## Zn2CdCuO4 (Pm)
MACE-MPA-0 (machine-learned potential) results
remark: without LO-TO splitting
highest optical phonon frequency at Γ: 484 cm^-1

## MoWSe4 (P-6m2), +1.5% biaxial strain parallel to (0001), zero out-of-plane strain
PBE+D3(BJ) results
remark: without LO-TO splitting
highest optical phonon frequency at Γ: 344 cm^-1

## rock-salt InN (Fm-3m), at a pressure of 6 GPa
TPSS results
remark: without LO-TO splitting
highest optical phonon frequency at Γ: 320 cm^-1
experiment: InN (F-43m): highest zone-centre phonon = 457 cm⁻¹ (film, Raman scattering)

## hexagonal TiZnO3
rigid-ion Morse (force field) results
remark: without LO-TO splitting
highest optical phonon frequency at Γ: 799 cm^-1

## La2TiMnO6 (Fm-3m)
MACE-MPA-0 (machine-learned potential) results
remark: without LO-TO splitting
highest optical phonon frequency at Γ: 668 cm^-1

## SnSi2 (I-4m2)
GFN1-xTB (tight binding) results
remark: without LO-TO splitting
highest optical phonon frequency at Γ: 442 cm^-1

## wurtzite CdO (P63mc)
WC results
remark: without LO-TO splitting
highest optical phonon frequency at Γ: 435 cm^-1
experiment: CdO (rocksalt, Fm-3m): highest zone-centre phonon = 262 cm⁻¹ (infrared measurements)

## TaScO4 (Pnc2), under uniaxial strain of +0.8% in the [001] direction
MACE-MPA-0 (machine-learned potential) results
remark: without LO-TO splitting
highest optical phonon frequency at Γ: 823 cm^-1

## Ag4NBr (P-43m)
revPBE results
remark: without LO-TO splitting
highest optical phonon frequency at Γ: 518 cm^-1

## wurtzite AlN (P63mc)
DFT-PBE results
remark: without LO-TO splitting
highest optical phonon frequency at Γ: 706 cm^-1
experiment: AlN (F-43m): highest zone-centre phonon = 646 cm⁻¹ (film, infrared spectroscopic ellipsometry)

## Ni3CoSi8 (Pmmm), +2% biaxial strain parallel to (001), zero out-of-plane strain
DFT-PBE results
remark: without LO-TO splitting
highest optical phonon frequency at Γ: 379 cm^-1

## ZrSiS (P4/nmm), biaxially strained by +0.5% in the (001) plane
DFT (LDA) results
remark: without LO-TO splitting
highest optical phonon frequency at Γ: 359 cm^-1
experiment: unstrained ZrSiS (tetragonal PbFCl-type, P4/nmm): highest zone-centre phonon = 347 cm⁻¹ (single crystal, 300 K, Raman spectroscopy)

## ZnHgSe2 (R3m)
DFT (LDA) results
remark: without LO-TO splitting
highest optical phonon frequency at Γ: 217 cm^-1

## beta-Si3N4
PET-OMat-S (machine-learned potential) results
remark: without LO-TO splitting
highest optical phonon frequency at Γ: 1028 cm^-1
experiment: highest zone-centre phonon = 1045 cm⁻¹ (beta, ceramic, 300 K, micro-Raman)

## CuPt-ordered In2PAs (R3m), under uniaxial strain of +0.5% in the [0001] direction
PET-OMAD-S (machine-learned potential) results
remark: without LO-TO splitting
highest optical phonon frequency at Γ: 303 cm^-1

## B1 ZrN
DFT-PBE results
remark: without LO-TO splitting
highest optical phonon frequency at Γ: 475 cm^-1

## Co7AuIn4 (P2/m)
MACE-MPA-0 (machine-learned potential) results
remark: without LO-TO splitting
highest optical phonon frequency at Γ: 235 cm^-1

## NiZrGe half-Heusler
MACE-MPA-0 (machine-learned potential) results
remark: without LO-TO splitting
highest optical phonon frequency at Γ: 232 cm^-1

## SrHCl (P4/nmm)
DFT-PBE results
remark: without LO-TO splitting
highest optical phonon frequency at Γ: 928 cm^-1

## rock-salt SnSe (Fm-3m)
DFT-PBEsol results
remark: doubtful; without LO-TO splitting
highest optical phonon frequency at Γ: 38 cm^-1

## lonsdaleite Ge, uniaxial strain ∥ [11-20]: +1%, transverse dimensions constant
DFT (LDA) results
remark: without LO-TO splitting
highest optical phonon frequency at Γ: 295 cm^-1
experiment: unstrained Ge (4-layer polytype, P63/mmc): highest zone-centre phonon = 299 cm⁻¹ (powder, Raman)

## Al5In3Sb8 (P3m1)
PET-MAD-S 1.6 (machine-learned potential) results
remark: without LO-TO splitting
highest optical phonon frequency at Γ: 320 cm^-1

## Cr2Hf (Fd-3m)
revPBE results
remark: without LO-TO splitting
highest optical phonon frequency at Γ: 348 cm^-1

## NbSe2Br2 (C2/m)
PBE+D3(BJ) results
remark: without LO-TO splitting
highest optical phonon frequency at Γ: 337 cm^-1